DFT results

We ran LDA (VWN) on ZrCoGa5 (space group P4/mmm) (on the lattice of LuCoGa5) and found that its density of states within about 0.2 eV of the Fermi level is 0.401 states/eV per atom.
When Cu<sub>5</sub>NiPt<sub>4</sub> (space group P4/mmm, #123) (+2% biaxial strain in the (001) plane, other dimensions held) is calculated with TM (remark: doubtful), the density of states within about 0.2 eV of the Fermi level is 1.017 states/eV per atom, the spin polarisation near the Fermi level is -26.12 % and the largest spin moment on one atom is 0.395 μB.
When Cl<sub>3</sub>PbTl (space group Pnma, #62) is calculated with r²SCAN, the density is 5.803 g/cm³, the mean distance to the nearest neighbour is 2.952 Å, the lattice constant a is 7.894 Å, the lattice constant b is 4.487 Å, the lattice constant c is 16.74 Å and the mean distance from the Cl site to its first shell of neighbours is 3.283 Å.
When AuGaSr<sub>2</sub> (space group R3m, #160) is calculated with GGA-PBEsol, the formation energy is -0.54 eV per atom.
We ran r2SCAN+rVV10 on 2H-Te<sub>2</sub>W (at 2 GPa) (remark: doubtful: two programs disagree under rev-vdW-DF2) and found that its hole mass (harmonic mean over directions) is 1.106 m_e.
When MnGa2Al6 (space group P-62m) (P-62m order with 0% unlike pairs) is calculated with SOGGA, the density of states within about 0.4 eV of the Fermi level is 0.413 states/eV per atom.
When unstrained B4Nb3 (Immm) is measured, the band gap is 0 eV (metallic, no gap). We ran vdW-DF-cx on B<sub>4</sub>Nb<sub>3</sub> (space group Immm, #71) (+1.5% shear strain between [010] and [100]) and found that its theoretical band gap is 0.00 eV.
When Ni<sub>5</sub>Ru<sub>4</sub> (space group I4/mmm, #139) is calculated with MACE-MPA-0 (machine-learned potential), the shear modulus (Hill average) is 111.7 GPa, the Young's modulus (Hill average) is 287.9 GPa, the elastic constant C11 is 388.2 GPa, the elastic constant C12 is 123.6 GPa, the elastic constant C13 is 166.9 GPa and the elastic constant C33 is 349.6 GPa.
When S<sub>2</sub>Se<sub>2</sub>Te<sub>2</sub>W<sub>3</sub> (space group P3m1, #156) (at 1 GPa) is calculated with HSE06+D3, the theoretical smallest direct gap is 2.008 eV and the hole mass (harmonic mean over directions) is 0.910 m_e.
We ran HSE on C<sub>26</sub>H<sub>18</sub>N<sub>4</sub>Ni (space group Cmc2<sub>1</sub>, #36) (at 4 GPa) and found that its theoretical band gap is 1.99 eV.
When C<sub>18</sub>H<sub>12</sub>N<sub>4</sub> (space group P-1, #2) (at 2 GPa) is calculated with rVV10, the hole mass (harmonic mean over directions) is 0.528 m_e.
When Au<sub>3</sub>Y<sub>4</sub>Zn (space group P4/mmm, #123) is calculated with SCAN+rVV10 (remark: doubtful: it includes the strain energy of another functional's geometry), the formation energy is -0.97 eV per atom.
When AlInSe<sub>2</sub>Te (space group Cm, #8) (on the lattice of InAlTeS2) is calculated with rVV10, the mean distance to the nearest neighbour is 2.502 Å and the mean distance from the Se site to its first shell of neighbours is 2.403 Å.
In the lab, unstrained Mg2TiO4 (spinel, Fd-3m) shows a static permittivity of 14 (293 K, at 1 MHz). We ran GGA-PBEsol on Mg2TiO4 (space group P-3m1) (on the lattice of Mg2SiO4) and found that its static dielectric constant is 8.2.
We ran GGA-PBEsol on CoFe<sub>4</sub>NiPt<sub>6</sub> (space group P4/mmm, #123) (at 6 GPa) and found that its net magnetic moment is 1.30 μB per atom.
When C<sub>24</sub>H<sub>22</sub>N<sub>2</sub>O<sub>4</sub> (space group P-1, #2) is calculated with r2SCAN+D3(BJ), the hole mass (harmonic mean over directions) is 3.060 m_e.
We ran GGA-PBEsol on Pb2ZnS2Se (space group Cmc21) and found that its hole mass (harmonic mean over directions) is 0.923 m_e.
When HfMo<sub>4</sub>O<sub>16</sub>Zr (space group C2, #5) (-1% biaxial strain in the (001) plane) is calculated with vdW-DF2, the theoretical band gap is 2.94 eV.
We ran EV93 on C<sub>2</sub>HgN<sub>2</sub> (space group I-42d, #122) (+3% shear strain between [110] and [001]) and found that its hole mass (harmonic mean over directions) is 2.612 m_e.
When Au<sub>4</sub>Ca<sub>2</sub>GaGe<sub>3</sub> (space group P-4m2, #115) is calculated with PBEsol+SOC (remark: doubtful: the average over energy may be far from the value at the Fermi level itself, and can even change the other way), the density of states within about 0.2 eV of the Fermi level is 0.402 states/eV per atom.
When PdTa<sub>3</sub> (space group Cmmm, #65) (at 8 GPa) is calculated with r²SCAN, the density of states within about 0.2 eV of the Fermi level is 0.882 states/eV per atom and the mean Fermi velocity is 4.309 10⁵ m/s.
Experiment gives K2CuC2O6 (Fdd2) at ambient pressure a volume of 14.11 Å³/atom (diffraction). When K2CuC2O6 (space group Fdd2) (at 6 GPa) is calculated with CHGNet 0.3.0 (machine-learned potential), the volume is 12.3 Å³ per atom.
We ran mBEEF on CoNiRu<sub>4</sub>Ta<sub>2</sub> (space group P4/mmm, #123) (-1% uniaxial strain along [001]) (remark: doubtful) and found that its energy relative to the unstrained cell is 0.874 meV/atom.
We ran GGA-PBEsol on InMnPt<sub>6</sub> (space group P4/mmm, #123) (+1.8% shear strain between [110] and [001]) and found that its reflectance at 589 nm is 62.45 %, its refractive index at 589 nm is 3.875, its extinction coefficient at 589 nm is 4.184, its refractive index at 193 nm is 1.791 and its extinction coefficient at 193 nm is 1.729.